First-principles data

ZnAs (space group Pbca) | r2SCAN | volume: 19.4 Å^3/atom [experiment: volume = 19.46 Å³/atom (100 K, diffraction)]